Simulation summary

formula  symmetry  system  measured  method  calculated Eg [eV]
InAl₂PAs₂  Imm2  -  -  HSE06@PBE  2.02
HfZrH₄  P4/mmm  -  -  DFT-PBEsol  0.00
AgCu2Al3  P2/m  +2.25% shear strain between [100] and [010]  -  DFT-PBEsol  0.00
InVN₂Cl₂  Cm  -3% isotropic strain within the (100) plane  -  PBE+rVV10L  1.27
Si₂SeCTe₅  P3m1  pressurized to 2 GPa  -  DFT (LDA)  0.00
AuCuSn₂  Imm2  +3% isotropic strain within the (100) plane  -  DFT (LDA)  0.00
CoPdGeSi  Pmm2  -  -  WC  0.00
BaLiTeF  P4/nmm  -  -  DFT-r2SCAN  3.08
KGeI₃  R3m  -  -  HSE06@PBE  1.39
SiC  P3m1  uniaxial strain ∥ [0001]: +2%  unstrained SiC (α, P63mc): band gap = 3.0 eV (300 K)  GW (G₀W₀@PBE)  2.50
cubic PbTiO₃  Pm3̄m  -  -  DFT-HSE06  2.65
KYOS  Pmm2  -  -  HSEsol  2.55
ilmenite NaSbO₃  -  +1% isotropic strain within the (0001) plane  unstrained NaSbO3 (ilmenite, R-3): band gap = 3.6 eV  DFT-HSE06  4.29
CdZn₃S₂Te₂  Cmm2  atomic ordering with P2 symmetry  -  PBE0@PBE  2.33
Ti2IrCu  P21/m  -  -  DFT-r2SCAN  0.00
AgAuCd2Bi2  R3m  -0.5% biaxial strain in the (0001) plane  -  WC  0.00
ScBN₂  P3m1  -  -  DFT-PBEsol  2.00
Mg₅ZnO₆  C2/m  under uniaxial strain of -3.6% in the [100] direction, other dimensions fixed  -  HSE06@PBE  5.77
PbGe₄Se₃Te₂  R3m  -  -  DFT (LDA)  0.29
WMoSe₄  P6̄m2  -  Mo0.5W0.5Se2 (monolayer, P63/mmc): optical gap = 1.57 eV (monolayer, 300 K, photoluminescence)  HSE06@PBE  1.36
Bi3SbTe6  -  sheet, +1.6% biaxial strain in its plane  -  HSE06@PBE  1.10
PbBaZr₂O₆  P4/mmm  -  -  HSE06@PBE  4.63
Sr₂PbSnO₆  Fm3̄m  fixed Sr₂RuSnO₆ cell  -  DFT-PBE  0.81
InGaO₃ II  -  uniaxial strain ∥ [0001]: +3%  unstrained InGaO3 (β-Ga2O3 type, C2/m): band gap = 3.3 eV (approximate)  DFT-PBEsol  1.41